Simulation summary

Ba4Mg2B3C9O15N9 [P1, No. 1] | HSE06 hybrid DFT | calculated band-gap energy: 5.81 eV
ordered InSe0.75S0.25 [P63mc, No. 186] | DD-r2SCANH with spin-orbit coupling | calculated band-gap energy: 1.59 eV
Sr2HfTa3O7 [I4mm] | r2SCAN meta-GGA | calculated band-gap energy: 0.00 eV
NaRhGeO4 [P21/m] | r2SCAN meta-GGA | calculated band-gap energy: 2.05 eV
VSbO4 [P21/m, No. 11] | HSE06 hybrid DFT | calculated band-gap energy: 3.12 eV
ordered SnTe0.8Se0.2 [I4/m, No. 87] | HSE06 hybrid DFT (remark: without spin-orbit coupling) | calculated band-gap energy: 0.00 eV
LaCuO2 [P63/mmc] | HSE06 hybrid DFT | calculated band-gap energy: 3.82 eV
Sm3NbO7 [P21/c, No. 14] | HSE06 hybrid DFT (remark: 4f levels left out) | calculated band-gap energy: 4.58 eV
2H-SiC [P63mc] | DD-RSH-CAM | calculated band-gap energy: 3.45 eV; vs measured: band gap = 3.3 eV (2H)
MgRhIn [Fdd2, No. 43] | r2SCAN meta-GGA | calculated band-gap energy: 0.00 eV
BaSnSeS2 [Pnma] | HSE06+D3 | calculated band-gap energy: 1.38 eV
SiTe2 [I-43m, No. 217] | HSE06 hybrid DFT | calculated band-gap energy: 2.29 eV
GdFeCo [Imma, No. 74] | r2SCAN meta-GGA | calculated band-gap energy: 0.00 eV
BP [P63/mmc, No. 194] | HSE06 hybrid DFT | calculated band-gap energy: 1.16 eV; vs measured: BP (phase not stated): band gap = 2.1 eV (indirect, approximate)
KUS3 [I4/mcm, No. 140] | HSE06 hybrid DFT | calculated band-gap energy: 1.62 eV
WMoSe4 [P-6m2] | DD-RSH-CAM with spin-orbit coupling | calculated band-gap energy: 1.20 eV; vs measured: Mo0.5W0.5Se2 (monolayer, P63/mmc): optical gap = 1.57 eV (monolayer, 300 K, photoluminescence)
SiTe [R3m, No. 160] | HSE06 hybrid DFT | calculated band-gap energy: 0.12 eV; vs measured: SiTe (amorphous): optical gap = 1.24 eV (mobility edge to mobility edge transition, pump-probe reflectivity)
InHf4S7 [R-3m, No. 166] | r2SCAN+rVV10 | calculated band-gap energy: 0.00 eV
TaReO6 [P1] | HSE06 hybrid DFT | calculated band-gap energy: 3.28 eV
Na2BeSi5 [I-42d, No. 122] | HSE06 hybrid DFT | calculated band-gap energy: 0.93 eV
MgGeN2 [Pca21, No. 29] | HSE06 hybrid DFT | calculated band-gap energy: 4.09 eV; vs measured: MgGeN2 (Pna21): band gap = 4.28 eV (film, optical transmittance)
SrZnOSe [Cmcm, No. 63] | rev-vdW-DF2 | calculated band-gap energy: 1.56 eV
BSF [P63mc, No. 186] | HSE06+D3 | calculated band-gap energy: 4.99 eV
Sc2S3 [P63/m, No. 176] | r2SCAN meta-GGA | calculated band-gap energy: 1.40 eV; vs measured: Sc2S3 (Fddd): band gap = 2.78 eV
ScInSb2B3N3Te6 [P3, No. 143] | HSE06 hybrid DFT | calculated band-gap energy: 0.75 eV
K3V4O10(BO3) [P3, No. 143] | HSEsol | calculated band-gap energy: 3.61 eV
Cs4HgGa12Sb6P4 [R3] | HSE06 hybrid DFT | calculated band-gap energy: 0.33 eV
CdBe4Te5 [I-4] | r2SCAN+rVV10 | calculated band-gap energy: 2.47 eV
HgTe3 [C2, No. 5] | HSE06 hybrid DFT | calculated band-gap energy: 0.82 eV
BaCa2MgCd5AsP5 [Cm, No. 8] | HSE06 hybrid DFT | calculated band-gap energy: 1.54 eV
Be5Sb2SiTe4 [P-4m2, No. 115] | HSEsol | calculated band-gap energy: 1.65 eV
B1 MgS | HSE06 hybrid DFT | calculated band-gap energy: 3.82 eV